| Compound | Space group | Case | Method | Remark | Result | measured |
|---|---|---|---|---|---|---|
| cubic NiZrF<sub>6</sub> | Fm-3m | - | DFT (PBE) | - | cell parameter a 8.073 Å; mass density 3.332 g/cm³; mean nearest-neighbor separation 2.014 Å | - |
| orthorhombic TiCoNi<sub>2</sub>Al<sub>2</sub> | Amm2 | +1.6% [010] uniaxial strain | r2SCAN meta-GGA | - | maximum distance from Ti to its first-shell neighbors 3.061 Å; mean lateral strain ε<sub>lat</sub> -0.513 % | - |
| hexagonal Ru<sub>2</sub>Ge | P6<sub>3</sub>/mmc | under an applied pressure of 4.5 GPa | SCAN | - | total magnetic moment per atom 0.4 μB/atom | - |
| orthorhombic Te<sub>2</sub>MoO<sub>9</sub> | Cmmm | - | PET-MAD-S 1.6 (machine-learned potential) | without LO-TO splitting | highest optical phonon frequency at Γ 936 1/cm | - |
| Cd2SeTe | P-4m2 | - | PBE+D3(BJ) | - | enthalpy of formation -0.4 eV/atom | - |
| tetragonal Cu<sub>2</sub>HgI<sub>4</sub> | - | +1.2% [110] uniaxial strain | PET-MAD-S 1.6+D3(BJ) (machine-learned potential) | - | energy relative to the unstrained structure 0.521 meV atom⁻¹; stress along the uniaxial loading direction (positive for tension) 0.419 GPa | - |
| monoclinic SnGePb<sub>3</sub> | Cm | - | r2SCAN meta-GGA | - | mean bond length between the Pb site and its 4 nearest neighbours 2.896 Å | - |
| trigonal Nb<sub>2</sub>PtS<sub>2</sub>Se<sub>4</sub> | P3m1 | - | r²SCAN+rVV10 | - | DOS within ~0.2 eV of E<sub>F</sub> 0.473 states/eV per atom | - |
| GeSi2O6 | C222 | -2.25% uniaxial strain along [001] | PBE+D3(BJ) | - | theoretical minimum direct band gap 4.558 eV | - |
| monoclinic Mg<sub>2</sub>CdZnO<sub>4</sub> | Pm | - | MACE-MPA-0 (machine-learned potential) | - | enthalpy of formation -2.0 eV/atom | - |
| orthorhombic TiTaSi<sub>4</sub> | F222 | - | DFT (PBEsol) | - | mass density 6.713 g/cm³; mean nearest-neighbor separation 2.531 Å; cell parameter a 4.777 Å; lattice constant b 8.249 Å; c 8.566 Å; mean bond length between the Ta site and its 10 nearest neighbours 2.682 Å | - |
| tetragonal Ni<sub>2</sub>In<sub>2</sub>SnSb | P-4m2 | - | DFT (PBEsol) | - | mass density 8.279 g/cm³; mean nearest-neighbor separation 2.662 Å; cell parameter a 4.373 Å; c 6.161 Å; mean bond length between the Ni site and its 8 nearest neighbours 2.675 Å | - |
| ZrSnS<sub>4</sub> | - | two-dimensional structure | DFT (PBEsol) | - | theoretical energy gap 0.2 eV | - |
| moncheite (PtTe<sub>2</sub>) | - | - | rev-vdW-DF2 | without LO-TO splitting | highest optical phonon frequency at Γ 165 1/cm | - |
| tetragonal BaTi<sub>2</sub>SnS<sub>6</sub> | P4/mmm | same cell size and shape as PbTi<sub>2</sub>SnS<sub>6</sub> | r2SCAN meta-GGA | - | DOS within ~0.2 eV of E<sub>F</sub> 0.206 states/eV per atom | - |
| cubic NaBaHfBiO<sub>6</sub> | F-43m | - | r2SCAN meta-GGA | - | average volume per atom 14 Å3/atom | - |
| orthorhombic RuNiSi<sub>2</sub> | Pmc2<sub>1</sub> | - | DFT (PBEsol) | - | average volume per atom 13 Å3/atom | - |
| cubic BaPbZr<sub>2</sub>O<sub>6</sub> | Fm-3m | - | DFT (PBEsol) | - | lowest q = 0 optical phonon frequency ν<sub>opt</sub> (minus sign if imaginary) -147.4 1/cm; average high-frequency dielectric constant 5.955; orientationally averaged refractive index in the long-wavelength limit 2.440; birefringence (n<sub>e</sub> − n<sub>o</sub>) 0.000 | - |
| trigonal BaK<sub>2</sub>S<sub>2</sub> | P-3m1 | - | DFT (PBEsol) | - | average volume per atom 32 Å3/atom | - |
| HfZr2MoC2N2 | Cm | +0.75% biaxial strain in the (001) plane | r2SCAN meta-GGA | - | maximum distance from C to its first-shell neighbors 2.467 Å; strain perpendicular to the (001) plane -0.565 % | - |
| InGaN2 | P3m1 | - | revPBE | - | theoretical minimum direct band gap 0.296 eV | In0.5Ga0.5N (alloy, wurtzite, P63mc): band gap 1.75 eV (film, 295 K, optical absorption) |
| tetragonal VMoZn<sub>6</sub> | P4/mmm | (100)-plane biaxial strain: +2.4% | vdW-DF | - | average volume per atom 15 Å3/atom | - |
| Co3Pt2Si10 | I4/mmm | -1% biaxial strain in the (100) plane | TPSS | - | DOS within ~0.4 eV of E<sub>F</sub> 0.227 states/eV per atom | - |
| Pb3HfTi2O9 | P-3m1 | - | PW91 | doubtful: it includes the strain energy of another functional's geometry | enthalpy of formation -2.4 eV/atom | - |